Simulation summary

SCAN+rVV10 gives Pd4Se [P-42_1c] (under biaxial strain of -3% in the (001) plane) a N(E) within ~0.2 eV of EF of 0.419 states/eV per atom, a ΔE vs. the undeformed cell of 12.64 meV atom⁻¹ and a ⟨σ∥⟩ (tension positive) of -4.233 GPa. Experimentally, BaAl2O4 (P6322) has a volume of 14.82 Å³/atom (diffraction). r²SCAN predicts that BaAl2O4 [C2] (remark: doubtful) has a volume per atom of 14.9 Å^3/atom. PBEsol gives ordered CdS0.8Te0.2 [P3m1] (remark: doubtful: two programs disagree under PBEsol) a volume per atom of 26.4 Å^3/atom. r²SCAN predicts that LaY2NO2 [P-3m1] (with the lattice vectors of LaSc2NO2) has a direction-averaged ωp of 4.747 eV, an in-plane Drude plasma frequency of 5.024 eV, a Drude plasma energy ħω_p along the c axis of 4.138 eV, a bulk resistivity × MFP, directional mean of 17.07 10⁻¹⁶ Ω m², a resistivity–mean free path product in the basal plane of 15.18 10⁻¹⁶ Ω m² and a ρ0 × λ (∥ c) of 22.75 10⁻¹⁶ Ω m². HSE06 gives In2AlGaTe4 [P1] a ΔEf of -0.41 eV per atom. mBEEF predicts that SrMgAl4 [P6/mmm] has a N(E) within ~0.2 eV of EF of 0.399 states/eV per atom. PET-MAD-S 1.6 (machine-learned potential) predicts that Hg4ZnS2Te3 [R3m] has a wavenumber of the lowest-lying optical phonon at the Brillouin zone centre (negative if imaginary) of 16.69 cm⁻¹. PBEsol predicts that LiAu2ZnAl [P3m1] has a resistivity–mean free path product in the basal plane of 11.25 10⁻¹⁶ Ω m², a ρ0 × λ (∥ c) of 8.563 10⁻¹⁶ Ω m², an isotropic Poisson ratio (VRH) of 0.338, a longitudinal sound speed in the polycrystalline material of 3.686 km s⁻¹, a vt (polycrystal) of 1.825 km s⁻¹ and a Debye temperature ΘD from the average sound velocity of 238.8 K. MN15 gives Cd2PAt [I-42d] a calculated Eg of 2.52 eV. HSE12s gives W2B3 [Imm2] a calculated Eg of 0.00 eV. r²SCAN gives MgTi2Ir3 [P4/mmm] a calculated Eg of 0.00 eV. LDA gives Pb2Mg2S3Se [R-3m] (remark: doubtful: the cell isn't fully relaxed) a volume per atom of 21.6 Å^3/atom. r2SCAN+SOC predicts that SnCSi [Imm2] has a volume per atom of 17.1 Å^3/atom. r²SCAN predicts that RhNi2Zn3 [P4/mmm] has a volume per atom of 12.2 Å^3/atom. Experimentally, BaO (NaCl type, Fm-3m) has a smallest direct gap of 3.98 eV (single crystal, 2 K, direct gap at X point). DD-r2SCANH gives BaO [F-43m] a calculated lowest direct bandgap of 5.991 eV. PBEsol gives AgTlSnClF5 [P1] a static εr of 8.6.